Calculated properties

rhombohedral Al2PSb in R3m, no. 160, P = 3 GPa / GW (G0W0 from r2SCAN) / theoretical E_gap 0.85 eV
Zr2CoSi2 in C2/m, +0.8% uniaxial strain along [010] / GGA-PBEsol / electronic DOS in a window of about ±0.2 eV centered on the Fermi energy 0.702 states/eV per atom / E_strained − E_unstrained 0.519 meV atom⁻¹ / uniaxial stress σ (positive in tension) 1.475 GPa
monoclinic Pt2SiGe3 in Pm, no. 6 / GGA-PBEsol / electronic DOS in a window of about ±0.4 eV centered on the Fermi energy 0.358 states/eV per atom / isotropic shear modulus μ (Hill approximation) 59.81 GPa / polycrystalline Young's modulus (Hill) 157.0 GPa / highest zone-center phonon frequency of the computed cell 371.5 1/cm / energy of mixing ΔE_mix (reference states: PtGe2 and PtSi2, both in space group Pnnm) 0.404 meV atom⁻¹ / Poisson's ratio (Hill) 0.312
hexagonal Nb3Ta2HfN6 in P-6m2, no. 187 / GGA-PBEsol (remark: doubtful) / phonon contribution to the c-axis resistivity at 300 K 33.51 μΩ cm
hexagonal YHBrI in P63mc, no. 186 / LDA / theoretical min. direct gap 3.093 eV
tetragonal Zr2LaBaO6 in P4/mmm, no. 123 / optPBE-vdW / ΔEf -3.48 eV per atom
monoclinic AlLaSe2 in P21, no. 4 / PBE0 / θD from the mean sound velocity 300.2 K
Ga2AsBi in R3m / revTPSS / electronic DOS in a window of about ±0.2 eV centered on the Fermi energy 0.103 states/eV per atom
tetragonal ZnMgS2 in I-42d, no. 122 / PET-OMat-S (machine-learned potential) / ΔEf -1.11 eV per atom
hexagonal InMg3 in P63/mmc, no. 194, with the lattice vectors of Ti3In / HSE / electronic DOS in a window of about ±0.2 eV centered on the Fermi energy 0.356 states/eV per atom
ZrS in P4/nmm, +1.6% biaxial strain in the (110) plane / optB88-vdW / atomic volume 18.5 A^3/atom; vs lab value: unstrained ZrS (P4/nmm): volume 19.88 Å³/atom (diffraction)
monoclinic Ti2Ge2O7 in C2/m, no. 12 / AM05 / magnetic moment per atom 0.03 Bohr magnetons per atom